Simulation summary

compound & symmetry & system & expt. & method & remark & result \\
\hline
AsTe & Fm$\bar{3}$m & -0.5% biaxial strain in the (111) plane & - & PBEsol & doubtful & DOS within ~0.2 eV of E$_F$ 0.535 states/eV per atom; average electron speed at the Fermi level 14.81 10⁵ m/s \\
HfSSe & - & 2D form, +2.25% biaxial strain in its plane & - & rSCAN & doubtful & E$_{vac}$ − E$_{CBM}$ 4.9 eV \\
lithium hydroxide & P4/nmm & -1% biaxial strain in the (001) plane & unstrained LiOH (P4/nmm): volume = 9.08 Å³/atom (diffraction) & rev-vdW-DF2 & - & volume 9 Å3/atom \\
Al$_2$CoRu & P4/mmm & - & - & MACE-MPA-0 (machine-learned potential) & without LO-TO splitting & top zone-centre optical mode 356 1/cm \\
Cu5CoSn2 & Pmm2 & at 5 GPa & - & PBE & - & computed bandgap energy 0.0 eV \\
C$_2$TaZr & R$\bar{3}$m & - & - & LDA & - & computed bandgap energy 0.0 eV \\
KLaO$_6$Sn$_2$ & P4/mmm & - & - & PBEsol & - & average electron effective mass 0.21 m0 \\
Co3Sn3Si & Cm & - & - & PET-OMat-S (machine-learned potential) & - & formation energy from the elements -0.1 eV atom⁻¹ \\
CSi$_7$ & C2/m & +2.25% biaxial strain in the (001) plane & - & WC & - & DOS within ~0.4 eV of E$_F$ 0.089 states/eV per atom \\
Au$_2$CdGeRu$_2$ & P$\bar{6}$m2 & - & - & MACE-MPA-0 (machine-learned potential) & - & softest optical mode frequency at q = 0 (negative if unstable) -84.62 1/cm \\
TaNbMnNi5 & P21/m & - & - & PBE & - & cell parameter a 4.570 Å; unit-cell edge length b 5.154 Å; cell length c 8.722 Å; β (conventional cell) 101.2 ° \\
CrO$_8$V$_3$ & C2/m & +3% biaxial strain in the (100) plane & - & PBE & - & volume 10 Å3/atom \\